Calculated properties

According to PET-OMat-S (machine-learned potential), Cu₃AuPd₂ in No. 123 has a V/N of 14.0 Å^3/atom.
According to CHGNet 0.3.0 (machine-learned potential), TaHfSi₂O₇ in No. 5 has a V/N of 11.9 Å^3/atom.
At the HSE level, NbTiC₂ in No. 160 shows a V/N of 10.8 Å^3/atom.
At the rev-vdW-DF2 level, SrCaBi2O6 in R3 (-1.5% biaxial strain in the (10-10) plane) shows a V/N of 15.6 Å^3/atom.
At the rVV10 level, ordered W₀.₇₅Mo₀.₂₅Se₂ in No. 187 ((0001)-plane biaxial strain: -2.4%) shows a V/N of 20.6 Å^3/atom.
According to GGA-PBEsol, TlAgTe in No. 129 has a V/N of 27.9 Å^3/atom. Experiment gives TlAgTe (Pnma) a volume of 27.63 Å³/atom (diffraction).
According to HSE, GaLaOTe₂ in No. 29 has a V/N of 25.4 Å^3/atom.
At the HISS level, SnHgSe in No. 156 shows a V/N of 29.1 Å^3/atom.
At the GGA-PBEsol level, ZnAgLiSiSe₃Te in No. 1 shows a V/N of 24.0 Å^3/atom.
According to GGA-PBEsol, Heusler ZrNi2Ga in Fm-3m has a V/N of 13.7 Å^3/atom. Experimentally, ZrNi2Ga (Fm-3m) has a volume of 14.21 Å³/atom (diffraction).
At the EAM (force field) level, Pt₈Ta in No. 139 (ε_[100] = +0.8%, uniaxial) shows a V/N of 15.4 Å^3/atom.
According to HSE, InB₃AsSb₃ in No. 156 has a V/N of 20.6 Å^3/atom.
At the DFT-LDA level, GaAgCa₂Te₄ in No. 121 shows a V/N of 34.7 Å^3/atom.
At the rigid-ion Morse (force field) level, TiGeSi₂O₈ in No. 71 ((001)-plane biaxial strain: +1.6%) shows a V/N of 9.3 Å^3/atom.
According to Stillinger-Weber (force field), zinc-blende CdTe has a V/N of 34.4 Å^3/atom. Experiment gives it a volume of 34.01 Å³/atom (diffraction).
At the r2SCAN+rVV10 level, CsBeAs in C2/m shows a V/N of 28.5 Å^3/atom.
At the PET-OMAD-S (machine-learned potential) level, SnZrO₄ in No. 65 (at p = 8 GPa) shows a V/N of 12.0 Å^3/atom.
At the r²SCAN level, CuNi₂Hf in No. 119 shows a V/N of 13.0 Å^3/atom.
At the MACE-MPA-0 (machine-learned potential) level, ZrNbGe2Sb2 in P4mm (-2% biaxial strain in the (001) plane) shows a V/N of 19.6 Å^3/atom.
At the r²SCAN level, Cu3BiSe4 in C2/m shows a V/N of 20.5 Å^3/atom.
According to HSE, PdRuZr₂ in No. 225 has a V/N of 17.8 Å^3/atom.
At the r²SCAN level, AlGaCuTi in No. 47 shows a V/N of 14.3 Å^3/atom.
According to r²SCAN, GeSi₃C₃Sn in No. 8 ((010)-plane biaxial strain: +1%) has a V/N of 14.1 Å^3/atom.
According to HSE, AlFeMnW in No. 216 ((001)-plane biaxial strain: +1%) has a V/N of 12.3 Å^3/atom.